{"formula": "kyawthuite (BiO4Sb)", "sg": "C2/c", "xc": "HSE", "computed min. direct gap [eV]": 4.53}
{"formula": "F6KLiSi", "sg": "P-31c", "xc": "HSE", "computed min. direct gap [eV]": 9.94}
{"formula": "AsNaSn", "sg": "P6_3mc", "experiment": "smallest direct gap = 0.76 eV (powder, diffuse reflectance), band gap = 0.65 eV (powder, diffuse reflectance)", "xc": "HSE", "computed min. direct gap [eV]": 1.00, "computed band gap in the presence of spin-orbit coupling [eV]": 0.59}
{"formula": "HN2P", "sg": "P2_12_12_1", "xc": "HSE", "computed min. direct gap [eV]": 6.21}
{"formula": "Li10Sc3TeBr17", "sg": "P2/m", "xc": "r²SCAN", "computed min. direct gap [eV]": 1.81}
{"formula": "GeIn2O6Si", "sg": "P-31c", "xc": "HSE", "computed min. direct gap [eV]": 3.88, "mass density [g/cc]": 5.07, "E_compound − E_competing phases [meV/atom]": 45}
{"formula": "IBr", "sg": "Cmcm", "xc": "r²SCAN", "computed min. direct gap [eV]": 1.74}
{"formula": "F2Zn", "sg": "I4/m", "experiment": "F2Zn (P42/mnm): band gap = 7.0 eV", "xc": "HSE", "computed min. direct gap [eV]": 6.53}
{"formula": "Bi2S3", "sg": "P-3m1", "experiment": "Bi2S3 (Pnma): smallest direct gap = 1.7 eV (electrodeposited film)", "xc": "HSE", "computed min. direct gap [eV]": 1.42}
{"formula": "BiBrS", "sg": "Pnma", "experiment": "BiBrS (Pnma): smallest direct gap = 2.03 eV (film, photothermal deflection spectroscopy)", "xc": "r²SCAN+rVV10", "computed min. direct gap [eV]": 2.23}
{"formula": "CsRbMoO4", "sg": "P3m1", "xc": "r²SCAN", "computed min. direct gap [eV]": 5.06}
{"formula": "ClO3TiY", "sg": "C2/m", "xc": "HSE", "computed min. direct gap [eV]": 4.80}
{"formula": "La3InS6", "sg": "Pnn2", "xc": "HSE", "computed min. direct gap [eV]": 1.82}
{"formula": "ordered Bi2Te2.5S0.5", "sg": "P-6m2", "xc": "HSE06+D3", "computed min. direct gap [eV]": 0.29, "mass density [g/cc]": 8.01, "E_compound − E_competing phases [meV/atom]": 25}
{"formula": "Ho2S3", "sg": "Immm", "experiment": "Ho2S3 (monoclinic, P21/m): band gap = 2.58 eV", "xc": "HSE", "remark": "4f levels left out", "computed min. direct gap [eV]": 2.79}
{"formula": "Cs2(NO3)F", "sg": "Cm", "xc": "HSE", "computed min. direct gap [eV]": 5.50}
{"formula": "CdGaInTe4", "sg": "I-4", "xc": "HSE", "computed min. direct gap [eV]": 1.86}
{"formula": "NaAcS2", "sg": "I41/amd", "xc": "HSE", "computed min. direct gap [eV]": 3.67}
{"formula": "B2F7Rb", "sg": "P2/c", "xc": "HSE", "computed min. direct gap [eV]": 10.32}
{"formula": "NaMgAs", "sg": "Pnma", "xc": "HSE", "computed min. direct gap [eV]": 1.77, "mass density [g/cc]": 3.12}
{"formula": "As2BaCdLi2", "sg": "P2_1/c", "xc": "HSE", "computed min. direct gap [eV]": 1.33}
{"formula": "Na2O6TeTi", "sg": "Fm-3m", "xc": "HSE", "computed min. direct gap [eV]": 3.56}
{"formula": "BrNZn2", "sg": "Pna2_1", "experiment": "band gap = 3.28 eV", "xc": "r²SCAN+rVV10", "computed min. direct gap [eV]": 2.49}
{"formula": "Cl6Cs2MgZn", "sg": "Fm-3m", "xc": "HSE", "computed min. direct gap [eV]": 4.02, "mass density [g/cc]": 3.62, "E_compound − E_competing phases [meV/atom]": 78}